Computed values

Q: What does DFT-PBEsol give for CuCo$_5$ (Cmmm, no. 65) (under biaxial strain of +2.25% in the (100) plane)?
A: The net moment is 1.3 μB per atom.

Q: What does WC give for C15 HfFe$_2$ (Fd$\bar{3}$m, no. 227)?
A: The net moment is 1.1 μB per atom.
Experimentally, HfFe2 (Fd-3m) has a net moment of 1.12 μB/atom (at 4.2 K).

Q: What does v2-sregTM give for Cs$_2$NaMnH$_6$ (P$\bar{3}$m1, no. 164)?
A: The net moment is 0.2 μB per atom.

Task: estimate the r2SCAN+SOC result for MnFe$_2$Al (F$\bar{4}$3m, no. 216) (remark: not the ground state).
Answer: net moment 2.0 μB per atom
Experiment gives MnFe2Al (Fm-3m) a saturation moment per atom of 0.395 μB (magnetization).

Task: estimate the BEEF-vdW result for CrPt$_4$ (P$\bar{1}$, no. 2).
Answer: net moment 0.0 μB per atom

Q: What does DFT-r2SCAN give for CuGeF$_4$ (C2/c, no. 15)?
A: The net moment is 0.2 μB per atom.

Task: estimate the rVV10+SOC result for Co2Ga2Se5 (P-3m1).
Answer: net moment 0.2 μB per atom

Task: estimate the DFT-PBEsol result for AlB2-type CrB2 (P6/mmm) (-1.5% biaxial strain in the (0001) plane).
Answer: net moment 0.3 μB per atom

Q: What does WC give for NpCuSbO (P4/nmm, no. 129) (shear strain of +5.4% between the [110] and [001] directions)?
A: The net moment is 0.8 μB per atom.

Task: estimate the HISS result for FeCuSi (Cmcm, no. 63) (4 GPa).
Answer: net moment 0.0 μB per atom

Task: estimate the DFT-HSE06 result for Fe$_2$RuNi$_2$Cu (C2, no. 5) (parallel magnetic moments).
Answer: net moment 1.5 μB per atom

Task: estimate the mBEEF result for Mo2CrN (P63/mmc).
Answer: net moment 0.7 μB per atom